{"compound": "BaMn2As2O", "space_group": "P4/mmm, no. 123", "method": "SevenNet-l3i5 (machine-learned potential)", "bulk modulus B_0 [GPa]": 60}
{"compound": "ordered PbSe0.5Te0.5", "space_group": "R-3m, no. 166", "method": "r2SCANh", "calculated energy band gap [eV]": 1.11, "experiment": "PbSe0.5Te0.5 (alloy, Fm-3m): band gap = 0.3 eV (300 K, optical gap)"}
{"compound": "TiW6", "space_group": "R-3m, no. 166", "method": "MACE-MPA-0 (machine-learned potential)", "formation energy from the elements [eV atom⁻¹]": -0.08}
{"compound": "ZnO", "space_group": "F-43m, no. 216", "system": "+1.6% (110) biaxial strain, out-of-plane dimension fixed", "method": "GGA-PBEsol", "energy difference ΔE with respect to the unstrained lattice [meV atom⁻¹]": 4.515, "mean in-plane stress σ_∥ (positive = tensile) [GPa]": 4.960}